First-principles data

Task: estimate the harmonic transition-state theory on optB88-vdW//rev-vdW-DF2 result for the reaction AlH(CH3)F* → Al(CH3)F* + H* on Al-terminated Al3Ta(110) (remark: the same calculation in rev-vdW-DF2 missed its lab check on barriers).
Answer: log10 of the forward rate constant in s⁻¹ (200 °C) 6.9, log10 of the forward rate constant in s⁻¹ (300 °C) 8.2, log10 of the forward rate constant in s⁻¹ (400 °C) 9.1 and log10 of the reaction probability per collision from the gas (300 °C) 0.0

Q: What does r²SCAN on r²SCAN+rVV10 geometries give for a surface Si atom (bonded to 2 Si and 4 Ti, and to C of the adsorbate; 0.1 Å above the adsorbate-free surface's top heavy atom) beside intact adsorbed pyrrole on bare, unpassivated (001) surface of the C54 polymorph of TiSi₂ (coverage 0.64 × 10¹⁴ cm⁻²) (remark: the thin slab distorts; the surface is metastable, as it has a lower form)?
A: The Bader charge of Si (ground state) is 0.15 e and the Bader charge of Si (with the core hole, counting its charge) is -0.55 e.

Task: estimate the optB88-vdW//rev-vdW-DF2 result for the reaction W(C2H4)Br* → W(C2H4)* + Br* on W(110) (remark: this method puts whole depositions too far uphill).
Answer: reaction energy (each species adsorbed separately) 0.36 eV

Q: What does DFT (r2SCAN) give for an In atom (bonded to 5 O at 2.07 to 2.20 Å) in amorphous In-Ga-Zn oxide (In:Ga:Zn = 3:1:1) (defect-free, quenched sample 2) (remark: such values missed their lab check, which had only other elements; a learned potential made the glass)?
A: The quadrupole coupling C_Q of ¹¹⁵In is 254 MHz and the field-gradient asymmetry η is 0.51.

Task: estimate the DFT (r2SCAN) result for interstitial hydrogen diffusion in cubic ZnTe (path: the lowest for long-range travel, charge +1) (remark: a rival form or path lies close; not checked against measurements).
Answer: migration volume (positive if pressure raises the barrier) -7.4 Å³, slope of the migration barrier with tensile biaxial strain in the (001) plane (minimum over orientations) 8 meV/%, slope of the migration barrier with tensile biaxial strain in the (001) plane (maximum over orientations) 47 meV/%, slope of the migration barrier with tensile strain under uniaxial stress along [110] (minimum over orientations) 4 meV/% and slope of the migration barrier with tensile strain under uniaxial stress along [110] (maximum over orientations) 44 meV/%

Task: estimate the transition-state theory on r²SCAN+rVV10 result for tetrakis(dimethylamido)hafnium adsorbed on a full inhibitor layer of hexamethyldisilazane (bound by SiMe3(NHSiMe3) + H* → SiC3H9* + SiC3H11N; 2.5 per nm²), less one molecule per cell, on amorphous HfO₂ film surface with an areal OH density of 6.7/nm² (A = 1.19 nm², P = 10 Pa) (remark: not checked against measurements; one patch of a glass that a learned potential made; with estimated vibrations).
Answer: log10 of the equilibrium fractional coverage by the intact molecule, ignoring reactions (250 °C) -6.2

Q: What does PBEsol on r²SCAN+rVV10 geometries give for perovskite SrHfO₃ with 1 substitutional Sc_Hf and 1 interstitial H in 8 formula units (minimum-energy configuration among those sampled, fully optimized, P1 symmetry, a ≤ b ≤ c in pseudocubic notation) (remark: not checked against measurements)?
A: The mean Born effective charge of H along a is 0.81 e, the mean Born effective charge of H along b is 0.30 e and the mean Born effective charge of H along c is 0.77 e.

Q: What does hybrid DFT (HSE06) give for a nitrogen vacancy paired with a silicon vacancy in beta-Si₃N₄ (at the N site with 3 Si neighbors (average distance 1.73 Å), spin moment 3 μB in the +2 charge state and 2 μB in the +1 charge state) (remark: the same atoms are lower as another defect; the spin is unsure)?
A: The mass-weighted displacement ΔQ between the charge states (+2/+1) is 1.24 amu^½ Å and the largest displacement of an atom between the charge states (+2/+1) is 0.16 Å.

Task: estimate the r²SCAN-D4//rev-vdW-DF2 result for gaseous InI3 in the saturated vapor over solid In2I6 (molecular crystal, space group P21/c, Z = 2 in the primitive cell, hypothetical structure based on the Ga analogue) (remark: the same calculation in rev-vdW-DF2 missed its lab check on differences between like compounds; melting and decomposition are ignored; the real compound may be bridged, and far less volatile).
Answer: mole fraction (at the temperature where the vapor pressure is 1 Torr) 0.013

Task: estimate the r²SCAN+rVV10 result for the reaction SiH2Cl2(g) → SiH2Cl* + Cl* (dissociative adsorption; SiH2Cl goes to the C atom and Cl to the Si atom) at the two atoms of one dimer (bare Si and bare C) on otherwise hydrogen-covered silicon (001)-(2×1) surface (2.36 nm² slab cell) (remark: this method missed its lab check on barriers).
Answer: activation barrier (from the adsorbed state) 0.08 eV, transition-state energy (relative to the separated reactants) -0.32 eV, reverse barrier 1.97 eV and overall barrier (largest rise from any state to a later one) 0.08 eV

Q: What does DFT (r2SCAN) give for the oxygen vacancy with 2 adjacent Hf replaced by 2 Al near the interface between amorphous HfO₂ and amorphous In₃GaZn₂O₈ (within non-crystalline HfO₂, 0.1 Å from interface no. 1) (remark: one site in one model; a lower structure may be missing; a nearby site is lower; a lower state of another sort isn't counted; includes a wider rearrangement of the stack; not checked against measurements)?
A: The passivation reaction energy (negative if exothermic) exchanging atoms with fcc Al and hcp Hf (Fermi level at mid-gap of amorphous In3GaZn2O8) is 6.39 eV.

Q: What does optB88-vdW//rev-vdW-DF2 give for *Mo(NH₂)(OH) → *Mo(NH₂) + *OH on β-Mo₂N(001) (Mo/N-terminated) (remark: the same calculation in rev-vdW-DF2 missed its lab check; the program warned about an electronic state)?
A: The activation barrier from the adsorbed reactant is 1.52 eV.

Task: estimate the DFT (r2SCAN) result for C at the coincidence interface of Ir(111) with N-terminated wurtzite AlN(000-1) (one solute atom per 0.77 nm², matched at 4:3 surface cells, rotated by 30°, AlN strained by 1% and 1%) (remark: not checked against measurements; an idealized interface, with no sites tried inside the AlN).
Answer: segregation energy from an interstitial site in bulk Ir (negative if bound) (most stable site) -1.71 eV

Task: estimate the DFT (PBEsol) result for Y-doped polar orthorhombic ZrO₂ (Pca2₁) with Y on 6.25% of cation sites and charge-compensating vacancies on 1.56% of O sites (+2% biaxial strain relative to the polar phase's (001) plane, lowest-energy orientation for this phase, one Zr₃₀Y₂O₆₃ SQS cell) (remark: not checked against measurements).
Answer: energy relative to the polar Pca21 film -12.9 meV per formula unit

Task: estimate the RPBE//r²SCAN+rVV10 result for Si0.5Ge0.5(100), with OH on each dimer's Si and H on its Ge, on alternate sides of the row, after replacing 1.6 OH per nm² by Cl (1.23 nm² cell) (remark: one random arrangement of the alloy; r2SCAN+rVV10 missed its lab check on level shifts).
Answer: shift of the vacuum level from the unmodified surface (against the potential deep in the slab) 0.40 eV

Task: estimate the DFT (r2SCAN) result for Lu₇Te (Cmcm, #63) (axes labelled in order of increasing length, a to c) (remark: a lower, magnetic state may exist).
Answer: lattice constant a 3.741 Å, lattice constant b 12.200 Å and lattice constant c 19.727 Å
When it is measured, a = 3.742, b = 12.278, c = 19.77 Å (diffraction, on the paper's own axes).

Task: estimate the DFT (r2SCAN) result for F in place of O in the W(001)/Hf₀.₅Zr₀.₅O₂ (orthorhombic)/W(001) heterostructure (distance to the outermost electrode plane 2.2 Å, interface 2, neighbours: 1 W, 2 Zr, sheet density 7.5×10¹³ cm⁻²) (remark: one site in one model; includes a wider rearrangement of the stack; not checked against measurements).
Answer: formation energy at the electrode's Fermi level (against F2 molecules and O2 molecules) 0.19 eV

Q: What does r²SCAN+rVV10 give for Ru(EtCp)2 adsorbed on a free monolayer of h-BN (0.74 intact molecules per nm²) (remark: not checked against measurements)?
A: The adsorption energy (negative if bound) is -0.69 eV.

Task: estimate the DFT (r2SCAN) result for Mg on Al's site at the threading screw (c-type) dislocation in AlN (P63mc) (Burgers vector [0001], line along [0001], lowest core structure found, one defect per 10.0 Å of line) (remark: this method missed its lab check in Si).
Answer: binding energy to the dislocation (positive if they attract, Fermi level 1.18 eV above the valence band) 2.35 eV and binding energy to the dislocation (positive if they attract, Fermi level 3.33 eV above the valence band) 1.90 eV

Task: estimate the transition-state theory on rev-vdW-DF2//r²SCAN+rVV10 result for the reaction [C4H9S]* + AlMe2(OiPr) → Me* + [C4H9S]AlMe(OiPr) (AlMe2(OiPr) = isopropoxodimethylaluminium) at a full inhibitor layer of butanethiol (bound by BuSH → C4H9S* + ½ H2; 6.1 per nm²) on clean (111) facet of Cu (A = 1.48 nm², P = 10 Pa) (remark: not checked against measurements; from a constrained structure, not a true saddle; with estimated vibrations).
Answer: log10 of the rate constant of the reaction from the adsorbed state in s⁻¹ (250 °C) -24.4

Task: estimate the transition-state theory on r²SCAN+rVV10 result for the reaction [C6H13S]* + MoCl5 → Cl* + [C6H13S]MoCl4 at a full inhibitor layer of hexanethiol (bound by HexSH + OH* → C6H13S* + H2O; 4.5 per nm²), less one molecule per cell, on amorphous Al₂O₃ film surface with an areal OH density of 7.2/nm² (A = 1.11 nm², P = 10 Pa) (remark: not checked against measurements; a higher saddle may lie on the way; from a constrained structure, not a true saddle; one patch of a glass that a learned potential made; the products lie above the transition state; the slab has a lower form; the top may be a constrained point on the way into the layer; with estimated vibrations).
Answer: Arrhenius activation energy of the reaction from the adsorbed state (400 °C) 0.21 eV, log10 of the prefactor of the reaction from the adsorbed state in s⁻¹ (400 °C) 10.3, log10 of the rate constant of the reaction from the adsorbed state in s⁻¹ (400 °C) 8.8 and log10 of the reaction probability per collision (400 °C) -2.2

Task: estimate the PBEsol on HSE06 geometries result for aluminum on the hafnium site in HfZrO₄ (Pc, #7) (polar orthorhombic phase, Hf and Zr in alternate (001) planes, charge 0, spin 1/2, about C1 symmetry, nucleus: O with 2 Hf at 2.01 to 2.23 Å and 1 Zr at 2.17 Å, 2.67 Å from the atom with the most spin) (remark: a lower, rearranged state exists).
Answer: isotropic ¹⁷O hyperfine coupling a -7.97 MHz, axial ¹⁷O hyperfine coupling b (A∥ = a + 2b) -14.4 MHz, quadrupole coupling eQVzz/h of ¹⁷O 1.60 MHz and net spin on the atom (in its Voronoi cell) 0.091 electrons

Q: What does PBEsol + Boltzmann transport with a constant relaxation time give for NbRh (P4/mmm) (r2SCAN structure) (remark: the same calculation in r2SCAN missed its lab check on Hall coefficients for a constant mean free path; the lattice has imaginary phonons at 295 K in one or more functionals)?
A: The ordinary weak-field Hall coefficient at 295 K (negative if electron-like) (field along a) is 1.42 ×10⁻¹⁰ m³/C, the ordinary weak-field Hall coefficient at 295 K (negative if electron-like) (field along c) is 0.954 ×10⁻¹⁰ m³/C and the ordinary weak-field Hall coefficient at 295 K (negative if electron-like) (averaged over directions) is 1.27 ×10⁻¹⁰ m³/C.

Task: estimate the DFT (PBEsol) result for the Al vacancy on Al/Hf-terminated CrB-type HfAl(001) (ideal cut) (remark: the same calculation in r2SCAN missed its lab check on pure metals' adatoms; this ideal face wouldn't be stable in equilibrium).
Answer: migration barrier (along [100]) 0.72 eV and activation energy of diffusion, formation plus migration (along [100], stoichiometric crystal at 300 °C) 1.55 eV